{"formula": "Fr2NaLiSe2", "sg": "P-4m2", "case": "+1.5% uniaxial strain along [100]", "xc": "r2SCAN meta-GGA", "V/N [Å³ per atom]": 33}
{"formula": "molybdenum(VI) fluoride (MoF6)", "sg": "P-31m", "case": "at 2 GPa", "xc": "PET-MAD-S 1.6+D3(BJ) (machine-learned potential)", "V/N [Å³ per atom]": 12, "experiment": "MoF6 (Pnma) at ambient pressure: volume 14.84 Å³/atom (diffraction)"}
{"formula": "Co7Pt", "sg": "Fm-3m", "case": "+1% biaxial strain in the (001) plane", "xc": "DFT (PBEsol)", "remark": "doubtful", "strain energy Es [meV/atom]": 1.957}
{"formula": "Cs2Cu2HfSe4", "sg": "C2", "xc": "WC", "remark": "doubtful: it includes the strain energy of another functional's geometry", "formation enthalpy [eV/atom]": -0.9}